Simulation summary

compound	symmetry	theory	formation energy [eV/atom]	measured
BAsO3	No. 4	DFT-r2SCAN	-1.89	-
orthorhombic HgO	-	rev-vdW-DF2	-0.39	formation enthalpy -90.79 kJ/mol (298 K)
AlBr2F	No. 71	r2SCAN+rVV10	-2.09	-
ScNb3C4	No. 123	r2SCAN+rVV10	-0.73	-
LuOCl	No. 129	r2SCAN+D4	-3.38	LuOCl (phase not stated): formation enthalpy -990 kJ/mol, or -3.42 eV/atom (298 K)
Sc6Nb2C5	No. 166	DFT (LDA)	-0.64	-
AgAlS2	No. 72	r2SCAN+D4	-0.87	-
NbOF2	C2	r2SCAN+D4	-3.00	-
Ag2Te	No. 57	DFT-HSE06	-0.15	Ag2Te (monoclinic, P21/c): formation enthalpy -36 kJ/mol (298 K)
CaYPtSi3	No. 44	DFT-r2SCAN	-0.89	-
cubic BaTiO3	No. 221	r2SCAN+rVV10	-3.48	BaTiO3 (P4mm): formation enthalpy -1659.8 kJ/mol (298 K)
Na2PdSn2	No. 141	DFT-r2SCAN	-0.30	-
KLiGa2As2	P-6m2	DFT-r2SCAN	-0.55	-
Rb2CaSiO4	No. 82	DFT (LDA)	-2.75	-
NaLi3S2	Pmn21	r2SCAN+rVV10	-1.42	-
O3-type NaCrO2	-	r2SCAN+U	-2.27	formation enthalpy -876.5 kJ/mol (298 K, Kubaschewski's thermochemical tables)
PdCuAuZn	No. 47	DFT-PBEsol	-0.32	-
In2Te2ICl	No. 6	r2SCAN+rVV10	-0.67	-
Na20Sr6P3	P-3	DFT-PBEsol	-0.27	-
RbLuF4	No. 63	DFT-r2SCAN	-3.90	-
Y2CdH2	No. 139	DFT-PBEsol	-0.65	-
La2NCl	R-3m	r2SCAN+rVV10	-1.93	-
LaSn	No. 123	DFT-PBE	-0.70	-
Li5NiCuSi2	No. 11	DFT-r2SCAN	-0.28	-
InAlSiO4	No. 33	DFT-r2SCAN	-2.66	-
SrIn4	Imma	DFT-r2SCAN	-0.36	-
AgTeS	No. 31	DFT-r2SCAN	-0.04	-
NaMgN	P4/nmm	rev-vdW-DF2	-0.42	-
RaAu	No. 221	DFT-r2SCAN	-0.66	-
CsCl-type CsAu	No. 221	DFT-HSE06	-0.26	-
LiBeB4N5	Cmcm	DFT-r2SCAN	-1.26	-
HoCuSnCl6	No. 146	DFT-PBEsol	-1.45	-